With HISS, we obtain for GaIn4P2As3 in Imm2 (+2% equibiaxial strain in (001)) a calculated smallest direct gap of 1.139 eV, an energy relative to the unstrained cell of 6.525 meV/atom and a mean in-plane stress, positive in tension of 1.990 GPa. Calculations on Y2SSe2 in Immm ((100) in-plane biaxial strain of +3%, no out-of-plane cell relaxation) with DFT (r2SCAN) yield a calculated smallest direct gap of 2.008 eV. Calculations on Ca2AuSb in Fm-3m with hybrid DFT (HSE06) yield a calculated smallest direct gap of 0.321 eV. Calculations on AgZn2GaTe4 in I-42m with evGW0@PBEsol yield a calculated smallest direct gap of 1.617 eV. Calculations on Ga2Sb2Te5Se in Cm with rVV10 yield a calculated smallest direct gap of 0.581 eV. With PBEsol+D3, we obtain for SiO2 in Cc (+1.6% equibiaxial strain in (010)) a calculated smallest direct gap of 5.678 eV. Measurements on unstrained SiO2 (P42/mnm) find an optical gap of 8.75 eV (single crystal, 290 K, optical absorption threshold). Calculations on hexagonal ZnS (+1.5% strain applied along the [1-100] axis) with LAK yield a calculated smallest direct gap of 3.222 eV. When unstrained ZnS (2H, P63mc) is measured, the band gap is 3.91 eV (2 K, gap at Gamma). With PBEsol0, we obtain for LiInO2 in R-3m a calculated smallest direct gap of 4.716 eV.